Measurements on unstrained GdCu5 (P6/mmm) find a = 5.01, c = 4.12 Å (diffraction).
Q: What does PBEsol give for GdCu5 (space group P6/mmm) (+1% biaxial strain in the (0001) plane)?
A: The a-axis lattice constant is 5.037 angstrom, the c-axis length is 3.987 angstrom, the calculated density is 9.004 g/cm³, the mean nearest-neighbor separation is 2.541 angstrom, the minimum first-shell coordination distance d_min of Gd is 2.908 angstrom and the maximum first-shell Gd–neighbour separation r_max is 3.212 angstrom.

Q: What does LDA give for In3P2As (space group P3m1) (-0.75% biaxial strain in the (0001) plane)?
A: The a-axis lattice constant is 4.135 angstrom, the c-axis length is 10.25 angstrom, the calculated density is 5.264 g/cm³, the mean nearest-neighbor separation is 2.531 angstrom, the minimum first-shell coordination distance d_min of As is 2.567 angstrom and the maximum first-shell As–neighbour separation r_max is 2.600 angstrom.

In the lab, NbTe2 (C2/m) shows a = 19.321, b = 3.634, c = 9.308 Å (295 K, powder XRD, on the paper's own axes). In the lab, NbTe2 (C2/m) at ambient pressure shows a density of 7.6 g/cm³.
Q: What does PBE+D3(BJ) give for 1T''-NbTe2 (at p = 3 GPa)?
A: The a-axis lattice constant is 14.09 angstrom, the lattice parameter b is 3.560 angstrom, the c-axis length is 9.024 angstrom, the calculated density is 8.090 g/cm³, the mean nearest-neighbor separation is 2.725 angstrom and the minimum first-shell coordination distance d_min of Te is 2.663 angstrom.

Q: What does LDA give for Ag3Cu3Sn2 (space group Pm)?
A: The a-axis lattice constant is 4.936 angstrom, the lattice parameter b is 4.467 angstrom, the c-axis length is 5.644 angstrom, the calculated density is 10.03 g/cm³, the mean nearest-neighbor separation is 2.707 angstrom and the angle β between the conventional lattice vectors a and c is 91.14 deg.